Simulation summary

Compound & Space group & System & measured & Theory & Remark & Result \\
\hline
beta-Ga2O3 (100) surface & C2/m, #12 & 18.2 Å slab & - & PW91 & - & ionization potential 7.10 eV \\
wurtzite MgSe (11-20) surface & P63mc, #186 & 4.2 Å slab & - & PW91 & - & ionization potential 6.33 eV \\
Sc2HfN3 & Immm, #71 & - & - & DFT-PBEsol & - & volume 11.2 Å³ per atom \\
AlGaSc2O6 & R3, #146 & Zr(Sc) center (site 2 of 2), substitution level 1/8 & - & rSCAN & - & net spin moment of the cell 1 μB; largest spin moment on one atom 0.291 μB \\
HgZn3S4 & P-4m2 & under +1.2% of biaxial strain in the (001) plane (on the ordered crystal's own axes) & - & HSE06+D3(BJ) & - & calculated widest gap near the Fermi level 2.303 eV; calculated gap between filled and empty levels 2.303 eV \\
BiAsSe2Te & R3m, #160 & nanosheet, 3 monolayers & - & PBE+D3(BJ) & doubtful & electron affinity 5.03 eV \\
HfZrO4 & P21 & (001) surface, 15.6 Å film & - & HSE06@PBE & - & calculated band gap 4.45 eV \\
ZnCeSbO (100) surface & P4/nmm, #129 & 8.2 Å slab & - & DFT-PBEsol & - & mean distance to the nearest neighbour 2.417 Å; distance between the film's outermost nuclei 6.702 Å; shortest distance between two atoms 2.166 Å \\
NbSe2 & P63/mmc & sheet, 4 layers & NbSe2 (P63/mmc): work function 5.9 eV & optB88-vdW & - & work function 5.75 eV \\
TaCu3SeS3 & R3m, #160 & - & - & DFT-PBEsol & - & static permittivity 7.0 \\
SrSi2 & P4132 & Ge substituting for Si, 12.5% Ge & - & DFT-r2SCAN & - & calculated gap between filled and empty levels 0.000 eV \\
Sc2MgS4 & I41/amd, #141 & Ti(Sc) center, substitution level 1/8 & - & DFT-r2SCAN & - & substitution energy 1.76 eV \\
Sc2CN & P4/mmm & (110) surface, 6.9 Å film & - & DFT-PBE & - & mean distance to the nearest neighbour 2.248 Å; distance between the film's outermost nuclei 4.649 Å; shortest distance between two atoms 2.178 Å \\
AlGa3P4 & Amm2, #38 & Ge(P) center (next to 4 Ga), substitution level 1/16 & - & r2SCAN+D3(BJ) & doubtful: it includes the strain energy of another functional's geometry & substitution energy 1.89 eV \\
Cr2VSe2Te4 & - & nanosheet & - & DFT-PBEsol & - & density of states within about 0.4 eV of the Fermi level 0.639 states/eV per atom; spin polarisation near the Fermi level 2.11 %; largest spin moment on one atom 2.240 μB \\
Nb3Ta2N5 (010) surface & Amm2, #38 & 22.2 Å slab & - & WC & - & work function 4.21 eV \\